Task: estimate the GAM result for ordered Hf0.25Zr0.25Ti0.5Te2 (P2/m) (-2.25% uniaxial strain along [100], other dimensions held).
Answer: average DOS within approximately ±0.4 eV of the Fermi level 0.457 states/eV per atom

Q: What does r2SCAN give for SrPdSb (P6_3/mmc)?
A: The elastic stiffness coefficient c33 is 64.83 GPa, the elastic stiffness coefficient c44 is 24.28 GPa, the VRH Poisson's ratio is 0.343, the longitudinal wave speed cL in a polycrystal is 3.701 km s⁻¹, the isotropic aggregate VS is 1.811 km s⁻¹ and the θD from the mean sound velocity is 200.9 K.

Task: estimate the r2SCAN result for FePdPtAu5 (Pmm2) (remark: not the ground state).
Answer: wavenumber of the lowest-lying optical phonon at the Brillouin zone centre (negative if imaginary) 10.06 cm-1

Task: estimate the r2SCAN+D3(BJ) result for CF4 (tetrafluoromethane) (C2/c) (remark: doubtful).
Answer: volume 12.6 A^3/atom
When it is measured, the volume is 13.28 Å³/atom (diffraction).